Within HSE, the (0001) surface of Rh2Pd3 (space group R-3m, No. 166) (d_slab = 11.1 Å) is found to have a computed electronic band gap of 0.00 eV.
Within rMS-RPBEl, TaRuFeAl (space group F-43m, No. 216) (remark: doubtful: it includes the strain energy of another functional's geometry) is found to have a heat of formation of -0.60 eV/atom.
Within PET-MAD-S 1.6 (machine-learned potential), Y3Sn2Ge2 (space group Cmcm, No. 63) is found to have a vt (polycrystal) of 2.510 km/s and a Debye temperature (elastic) of 284.5 K.
A (100)-oriented slab of La2IrGe (around 11 Å in thickness, indices relative to the ordered structure's axes) was studied in vdW-DF3-opt2, where its density of states within about 0.2 eV of the Fermi energy equals 0.825 states/eV per atom.
Within HSE, the (100) surface of Cd4HgSSe4 (space group Imm2, No. 44) (d_slab = 8.6 Å) is found to have a computed direct band gap of 2.000 eV.
Neutral antisite germanium on the tellurium sublattice (site 10 of 10) in Ge4Bi3InTe10 (space group Pm, No. 6) (36 atoms per supercell, pure elements as reference) was studied in rVV10, where its E_f equals 1.18 eV.
A substitutional gold impurity at the cobalt site in Fe4CoAl5 (space group P4/mmm, No. 123) (1/4 substitution) was studied in GGA-PBEsol, where its density of states within about 0.4 eV of the Fermi energy equals 0.948 states/eV per atom, its spin polarization near the Fermi level equals -48.21 % and its largest local magnetic moment (spin contribution) equals 1.104 Bohr magnetons.
Neutral interstitial titanium in Ti3N (space group R-3c, No. 167) (32-atom cell, Ti-rich growth conditions) was studied in rMS-RPBEl (remark: doubtful: it includes the strain energy of another functional's geometry), where its E_f equals 4.55 eV.
Within PET-MAD-S 1.6 (machine-learned potential), Zr4GaSi (space group I422, No. 97) is found to have a heat of formation of -0.69 eV/atom.
Within r2SCAN+SOC, the (100) surface of Ta2Si (space group I4/mcm, No. 140) (d_slab = 15.3 Å) (remark: doubtful: it includes the strain energy of another functional's geometry) is found to have a γ_surf of 3.45 J/m^2.
Within GGA-PBEsol, the (101) surface of CsCo2S2 (space group I4/mmm, No. 139) (d_slab = 10.7 Å) is found to have a γ_surf of 0.58 J/m^2.
Within r²SCAN, the (110) surface of Hf2MoPd (space group P4/mmm, No. 123) (d_slab = 7.0 Å) is found to have a density of states within about 0.2 eV of the Fermi energy of 1.003 states/eV per atom.
A 2D slab of AsNbO4 (space group P-1, No. 2) (1L) was studied in r2SCAN+D3(BJ), where its electron affinity (EA) equals 3.40 eV.
Neutral antisite gallium on the aluminum sublattice (3-fold site) in Ga5Al2N5P2 (space group P1, No. 1) (28-atom host supercell) was studied in MS-PBEl, where its computed HOMO-LUMO gap equals 0.196 eV.
Ta4Mo3 (space group R-3m) was studied in SevenNet-l3i5 (machine-learned potential), where its cell volume per atom equals 17.1 Å³/atom.
CeSF (space group P4/nmm, No. 129) was studied in MACE-MPA-0 (machine-learned potential), where its cell volume per atom equals 18.3 Å³/atom. Experimentally, it has a volume of 18.45 Å³/atom (diffraction).
Within r²SCAN, the (11-20) surface of Pb3Se2Te (space group P-3m1, No. 164) (d_slab = 4.4 Å) is found to have an E_vac − E_VBM of 4.97 eV.
Within MACE-MPA-0 (machine-learned potential), Cu3AgAl4O8 (space group R-3m, No. 166) is found to have a B0 of 164 GPa.
A neutral zinc monovacancy in La5Ag2Zn (space group I4/mcm, No. 140) (32 atoms per supercell, pure elements as reference) was studied in r2SCAN+SOC (remark: doubtful: it includes the strain energy of another functional's geometry), where its E_f equals 1.13 eV.
A neutral platinum monovacancy in HfPtTe4 (space group P-3m1, No. 164) (24-atom host supercell) was studied in HISS, where its density of states within about 0.4 eV of the Fermi energy equals 0.167 states/eV per atom.
Within AM05, a neutral tellurium monovacancy in AgInTe2 (space group P-4m2, No. 115) (32-atom host supercell) is found to have a computed HOMO-LUMO gap of 0.198 eV.
TiBi (space group P2_13, No. 198) was studied in HSE, where its density of states within about 0.4 eV of the Fermi energy equals 0.475 states/eV per atom.
Within HSE06+D3(BJ), a sheet of GaS (space group C2/m) (3 layers) is found to have a computed direct band gap of 2.941 eV and a hole effective mass (harmonic mean over directions) of 1.698 mₑ. As measured, bulk GaS (P63/mmc) has a smallest direct gap of 2.79 eV (powder, diffuse reflectance).
Within GAM, a neutral interstitial hydrogen atom in Cu3BiO4 (space group Pm-3n, No. 223) (32-atom host supercell) is found to have a density of states within about 0.4 eV of the Fermi energy of 0.392 states/eV per atom.
Within LDA, a substitutional gallium impurity at the indium site (site 6 of 7) in In7P5Sb2 (space group Cm, No. 8) (1/21 substitution) is found to have a computed HOMO-LUMO gap of 0.000 eV.
Within MACE-MPA-0 (machine-learned potential), CrFePd5Pt (space group Amm2) is found to have a heat of formation of -0.13 eV/atom.
Within GLLB-SC, W2Mo3S6Se4 (space group Cm, No. 8) (remark: doubtful) is found to have an average electron effective mass of 0.72 mₑ.
A neutral silver monovacancy (site 3 of 3) in Pd2Ag5 (space group C2/m, No. 12) (28-atom host supercell) was studied in MS1, where its density of states within about 0.4 eV of the Fermi energy equals 0.290 states/eV per atom.
Hf4SiGe3 (space group Pm-3m, No. 221) was studied in r²SCAN, where its heat of formation equals -0.67 eV/atom.
Within HSE, the (010) surface of Mg2HgSe3 (space group Cc, No. 9) (d_slab = 6.4 Å) is found to have an average nearest-neighbor distance of 2.531 Å, a film thickness (nucleus to nucleus) of 4.455 Å and a shortest nearest-neighbor distance of 2.507 Å.
In4Bi2SeS (space group F222, No. 22) was studied in HISS, where its cell volume per atom equals 26.8 Å³/atom.
RaCd2As2 (space group P-3m1, No. 164) was studied in GGA-PBEsol, where its single-crystal elastic constant C44 equals 22.10 GPa, its Poisson's ratio (Voigt–Reuss–Hill average) equals 0.275, its polycrystalline longitudinal elastic wave velocity vl equals 3.449 km/s, its vt (polycrystal) equals 1.921 km/s and its Debye temperature (elastic) equals 210.2 K.